LaZn₄Pd (space group F-43m) was studied in vdW-DF2 (remark: doubtful: it includes the strain energy of another functional's geometry), where its energy of formation equals -0.35 eV per atom.
Within r²SCAN, Pb₅S₄Se (space group R3m) (at the lattice parameters of Hg₅S₄Se) (remark: without LO-TO splitting) is found to have a top optical phonon of 300 cm⁻¹.
Within AM05, InGa₂AlAs₄ (space group Amm2) is found to have an energy of mixing from In3AlAs4 and Ga3AlAs4 in the Amm2 structure of 15.21 meV/atom.
Within HSE, CsRbAu₂O₄ (space group Amm2) (at 2 GPa) is found to have a lowest optical phonon at the zone centre (negative if imaginary) of 57.38 cm⁻¹.
γ-nitrogen (N) (at 1 GPa) was studied in rVV10 (remark: without LO-TO splitting), where its top optical phonon equals 2319 cm⁻¹. Measurements on N2 (Pa-3) at ambient pressure find a highest zone-centre phonon of 2328 cm⁻¹ (Raman).
CoPt3Si8 (space group Pm-3m) was studied in HSE, where its longitudinal speed of sound in a polycrystal equals 5.370 km/s, its transverse speed of sound in a polycrystal equals 2.218 km/s and its elastic Debye temperature equals 303.7 K.
BiSbS₃ (space group Pmn2₁) was studied in PBEsol+D3, where its calculated smallest direct gap equals 1.254 eV.
Within r²SCAN, Y2ZrRh3 (space group P-3m1) is found to have a resistivity times mean free path, ρλ (along c) of 14.75 10⁻¹⁶ Ω m².
Li₂InRhO₄ (space group P2/m) was studied in PBEsol+DMFT, where its largest lasting moment of a d shell in the paramagnet equals 0.056 μB and its largest instantaneous moment of a d shell equals 0.992 μB.
Within mBJ, LiScNiSi (space group F-43m) (under biaxial strain of +2.4% in the (001) plane) is found to have a calculated band gap of 0.61 eV.
Within HSE, La2Pt2Zn (space group Immm) is found to have an energy of formation of -1.07 eV per atom.
NaLiSrSe₂ (space group P3m1) was studied in GGA-PBEsol, where its mean electronic relative permittivity equals 4.678, its long-wavelength refractive index (mean over directions) equals 2.163 and its birefringence (extraordinary less ordinary index) equals -0.016.